Simulation summary

Q: What does DFT (PBEsol) give for AuCu I (uniaxial strain ∥ [001]: -2.4%)?
A: The DOS within ~0.2 eV of E_F is 0.300 states/eV per atom.

Task: estimate the PBEsol+DMFT result for Hf2PdSb3 (No. 115).
Answer: highest long-lived on-site d-electron moment in the paramagnetic (PM) phase 0.013 Bohr magnetons, largest instantaneous d-shell moment m_inst 0.761 Bohr magnetons and quasiparticle mass enhancement 1.007

Q: What does r²SCAN+rVV10 give for LaRhSi3 (No. 42)?
A: The DOS within ~0.4 eV of E_F is 0.315 states/eV per atom.

Task: estimate the DFT (PBEsol) result for Dy4Pt4BiSb3 (P-43m).
Answer: unit-cell parameter a 6.568 Å, mass per unit volume 11.75 g cm⁻³ and mean nearest-neighbour distance 2.828 Å

Task: estimate the r²SCAN+D3(BJ)-ATM result for BaAg2Al3 (No. 191).
Answer: heat of formation -0.25 eV/atom

Q: What does DFT (r2SCAN) give for Sc2Ag3 (No. 139) (P = 5 GPa)?
A: The unit-cell parameter a is 3.441 Å, the c is 15.42 Å, the mass per unit volume is 7.525 g cm⁻³, the mean nearest-neighbour distance is 2.863 Å, the shortest Sc nearest-neighbour distance is 2.851 Å and the longest Sc bond length in the first coordination shell is 3.441 Å.

Task: estimate the DFT (r2SCAN) result for Ir3In2Al (P4/mmm).
Answer: mass per unit volume 14.74 g cm⁻³, mean nearest-neighbour distance 2.698 Å, unit-cell parameter a 3.018 Å, c 10.31 Å and average In-site bond length (8 nearest neighbors) 2.815 Å

Q: What does hybrid DFT (HSE06) give for barium monoferrite (BaFe2S4)?
A: The lowest ω_opt(Γ) (< 0 if imaginary) is -47.01 1/cm.

Task: estimate the BEEF-vdW result for MnSe2 (No. 164) (using the MnS2 cell parameters).
Answer: DOS within ~0.2 eV of E_F 0.480 states/eV per atom, average Fermi velocity 3.393 10⁵ m/s, spin polarisation of the electronic states near the Fermi level -26.77 % and largest local magnetic moment (spin contribution) 2.761 Bohr magnetons
Experimentally, unstrained MnSe2 (cubic, Pa-3) has an ordered moment of 5 μB (for Mn, 4.2 K).

Task: estimate the OFR2 result for Hf4Cr (No. 87) (using the Ta4Cr cell parameters).
Answer: DOS within ~0.2 eV of E_F 1.060 states/eV per atom

Task: estimate the hybrid DFT (HSE06) result for LaMn2Si2 (No. 139) (remark: doubtful).
Answer: heat of formation -0.58 eV/atom

Task: estimate the r²SCAN+D3(BJ) result for CaIn2O4 (P21/m).
Answer: calculated min. direct gap 2.863 eV
When CaIn2O4 (Pnma) is measured, the band gap is 3.2 eV (powder, approximate, RuO2-loaded photocatalyst).

Task: estimate the EAM (force field) result for Pd2Ni (No. 139).
Answer: V/N 13.7 Å³ per atom

Task: estimate the MACE-MPA-0 (machine-learned potential) result for SrCaLa2Au (P4/mmm).
Answer: Voigt–Reuss–Hill shear modulus 10.28 GPa, VRH Young's modulus 27.30 GPa, C11 56.38 GPa, C12 26.52 GPa, C13 15.72 GPa and C33 28.49 GPa

Q: What does DFT (r2SCAN) give for VRuNiAu (No. 47) (remark: doubtful)?
A: The V/N is 13.6 Å³ per atom.

Q: What does DFT (PBEsol) give for L12 Co3Pt?
A: The unit-cell parameter a is 3.607 Å, the mass per unit volume is 13.16 g cm⁻³, the mean nearest-neighbour distance is 2.550 Å and the mean Co–neighbor distance (12 nearest neighbors) is 2.550 Å.
As measured, Co3Pt (Pm-3m) has a = 3.664 Å.

Q: What does OFR2 give for Mg2ZnCdTe4 (No. 6)?
A: The calculated VBM–CBM gap is 1.79 eV.

Q: What does DFT (r2SCAN) give for Ta8MnMo (No. 2)?
A: The unit-cell parameter a is 5.418 Å, the length of lattice vector b is 5.423 Å, the c is 6.347 Å, the mass per unit volume is 15.57 g cm⁻³, the mean nearest-neighbour distance is 2.716 Å and the shortest Mn nearest-neighbour distance is 2.712 Å.

Q: What does hybrid DFT (HSE06) give for La3GeTe2 (No. 164) (remark: doubtful: it includes the strain energy of another functional's geometry)?
A: The heat of formation is -1.61 eV/atom.

Task: estimate the hybrid DFT (HSE06) result for BaPbSe3 (C2/m).
Answer: V/N 35.2 Å³ per atom

Q: What does DFT (PBEsol) give for Cd2Cu4S3Se3 (No. 156)?
A: The V/N is 20.4 Å³ per atom.

Q: What does PET-MAD-S 1.6 (machine-learned potential) give for Ga2Al4P3N3 (No. 156) (remark: without LO-TO splitting)?
A: The highest Γ-point phonon frequency is 752 1/cm.

Task: estimate the DFT (r2SCAN) result for InAl3P2Sb2 (No. 8) (remark: doubtful).
Answer: effective mass of electrons 0.32 m₀

Q: What does DFT (r2SCAN) give for TaTiGe2Si2 (No. 12)?
A: The average Ti-site bond length (10 nearest neighbors) is 2.749 Å.

Task: estimate the DFT (r2SCAN) result for Bi2O3 (R-3c) (remark: doubtful).
Answer: mass per unit volume 9.576 g cm⁻³, mean nearest-neighbour distance 2.244 Å, unit-cell parameter a 6.368 Å, c 13.80 Å and average Bi-site bond length (6 nearest neighbors) 2.390 Å
Measurements on Bi2O3 (α (bismite), P21/c) find a density of 9.371 g/cm³ (298 K, X-ray density).

Q: What does DFT (PBEsol) give for Pt4Ni (No. 12)?
A: The DOS within ~0.4 eV of E_F is 1.447 states/eV per atom, the spin polarisation of the electronic states near the Fermi level is -19.55 % and the largest local magnetic moment (spin contribution) is 0.780 Bohr magnetons.

Q: What does WC give for TaCu2Al (P4/mmm) (on the lattice of TaCo2Al) (remark: doubtful)?
A: The DOS within ~0.2 eV of E_F is 0.474 states/eV per atom.

Task: estimate the r²SCAN+D3(BJ) result for Nb2CP2 (C2/m).
Answer: V/N 13.8 Å³ per atom

Q: What does DFT (r2SCAN) give for zinc-blende GaN (No. 216) (P = 6 GPa)?
A: The unit-cell parameter a is 4.463 Å, the mass per unit volume is 6.255 g cm⁻³, the mean nearest-neighbour distance is 1.933 Å, the shortest N nearest-neighbour distance is 1.933 Å, the longest N bond length in the first coordination shell is 1.933 Å and the volumetric change is -2.835 %.
Measurements on GaN (zincblende, F-43m) at ambient pressure find a = 4.5 Å (298 K) and a density of 6.095 g/cm³.

Task: estimate the DFT (LDA) result for NbRhGe (No. 216) (uniaxial strain ∥ [110]: +1%).
Answer: calculated min. direct gap 0.898 eV

Task: estimate the r²SCAN+rVV10 result for CsVOBr3Cl (No. 1) (using the RbVOBr3Cl cell parameters).
Answer: lowest ω_opt(Γ) (< 0 if imaginary) 61.66 1/cm

Q: What does revPBE0 give for Cu2Ge3O8 (C2/m) (remark: not the ground state; doubtful: the step to a band edge, which was taken from another method's bands, may not hold here)?
A: The calculated VBM–CBM gap is 4.22 eV.